{"formula": "orthorhombic Ba2YInSe5", "sg": "Cmc21", "case": "+4.5% biaxial strain in the (001) plane", "xc": "PBE0@PBE", "calculated Eg [eV]": 2.35, "experiment": "unstrained Ba2YInSe5 (Cmc21): band gap 2.31 eV (powder, diffuse reflectance)"}
{"formula": "tetragonal Ba2ZrNbO6", "sg": "P4/mmm", "case": "-1.5% uniaxial strain along [001]", "xc": "DFT-PBE", "mean atomic volume [Å³/atom]": 14.4}